First-principles data

We ran MACE-MPA-0+D3(BJ) (machine-learned potential) on uzonite (As4S5) and found that its E_form is -0.19 eV/atom. We ran r2SCAN on GaCuAu4 [Cmmm, No. 65] and found that its E_form is -0.08 eV/atom. We ran PBEsol on GaInAgMg [Cm, No. 8] and found that its E_form is -0.09 eV/atom. When RhSn2Cu9 [Immm, No. 71] is calculated with r2SCAN, the E_form is 0.05 eV/atom. When B2 AlRh is calculated with TPSS, the E_form is -1.09 eV/atom. Experiment gives it a formation enthalpy of -212.7 kJ/mol, or -1.102 eV/atom (powder, direct synthesis calorimetry). We ran WC on In6N5As [P31m, No. 157] (remark: doubtful: it includes the strain energy of another functional's geometry) and found that its E_form is -0.08 eV/atom. When Cs2Li4PSb [Pmm2] is calculated with optPBE-vdW, the E_form is -0.61 eV/atom. When Sn3Pb5O12 [P1] is calculated with mBEEF (remark: doubtful: it includes the strain energy of another functional's geometry), the E_form is -1.33 eV/atom. We ran HSE06 on SnSiGe2 [P3m1, No. 156] and found that its E_form is 0.09 eV/atom. We ran LDA on Sn2HgMgAs4 [I-4, No. 82] and found that its E_form is -0.14 eV/atom. We ran MACE-MPA-0 (machine-learned potential) on Cd3Mg2S2Te3 [Imm2, No. 44] and found that its E_form is -0.72 eV/atom. When PdSiS3 [C2/m, No. 12] is calculated with LDA (remark: doubtful: it includes the strain energy of another functional's geometry), the E_form is -0.63 eV/atom.